Calculated properties

According to PBEsol, AlBN2 (P-4m2) (under biaxial strain of -1% in the (110) plane) has a Poisson's ratio (Hill average) of 0.234, a longitudinal speed of sound in a polycrystal of 12.31 km/s, a transverse speed of sound in a polycrystal of 7.253 km/s and an elastic Debye temperature of 1198 K.
According to PBE, B1 potassium fluoride has a Poisson's ratio (Hill average) of 0.261, a longitudinal speed of sound in a polycrystal of 4.634 km/s, a transverse speed of sound in a polycrystal of 2.636 km/s and an elastic Debye temperature of 321.8 K. Experiment gives KF (Fm-3m) a Poisson's ratio of 0.275 (rock salt, 295 K, Hill average of single-crystal constants, ultrasonic pulse), a longitudinal speed of sound of 4.641 km/s (298 K), a transverse speed of sound of 2.549 km/s (rock salt, 300 K, Hill average of single-crystal constants, ultrasonic pulse) and a Debye temperature of 336 K (measured at about half the Debye temperature).
According to r2SCAN, intermetallic NbMo3 (Cmmm) has a Poisson's ratio (Hill average) of 0.310, a longitudinal speed of sound in a polycrystal of 6.309 km/s, a transverse speed of sound in a polycrystal of 3.309 km/s and an elastic Debye temperature of 435.8 K.
According to PBE, rock-salt sodium fluoride (Fm-3m) has a Poisson's ratio (Hill average) of 0.231, a longitudinal speed of sound in a polycrystal of 5.649 km/s, a transverse speed of sound in a polycrystal of 3.342 km/s and an elastic Debye temperature of 469.2 K. In experiments on it, the Poisson's ratio is 0.24, the longitudinal speed of sound is 5.663 km/s (NaCl structure, polycrystal, derived from elastic constants and density, VRH average), the transverse speed of sound is 3.323 km/s (NaCl structure, polycrystal, derived from elastic constants and density, VRH average) and the Debye temperature is 492 K (from elastic constants at 4.2 K).
According to PET-OMAD-S (machine-learned potential), L12 ScAl3 (Pm-3m) has a Poisson's ratio (Hill average) of 0.200, a longitudinal speed of sound in a polycrystal of 7.310 km/s, a transverse speed of sound in a polycrystal of 4.476 km/s and an elastic Debye temperature of 573.7 K. As measured, it has a Poisson's ratio of 0.201.
At the PBEsol level, L12 Cu3Au shows a Poisson's ratio (Hill average) of 0.349, a longitudinal speed of sound in a polycrystal of 4.431 km/s, a transverse speed of sound in a polycrystal of 2.131 km/s and an elastic Debye temperature of 304.8 K. When it is measured, the Debye temperature is 285 K (ordered L1_2, calorimetric).
According to PBEsol, cubic distrontium silicide (Fm-3m) has a Poisson's ratio (Hill average) of 0.254, a longitudinal speed of sound in a polycrystal of 4.185 km/s, a transverse speed of sound in a polycrystal of 2.404 km/s and an elastic Debye temperature of 241.4 K.
According to PBEsol, sodium antimony hexafluoride (NaSbF6) (Fm-3m) has a Poisson's ratio (Hill average) of 0.324, a longitudinal speed of sound in a polycrystal of 3.468 km/s, a transverse speed of sound in a polycrystal of 1.770 km/s and an elastic Debye temperature of 223.6 K.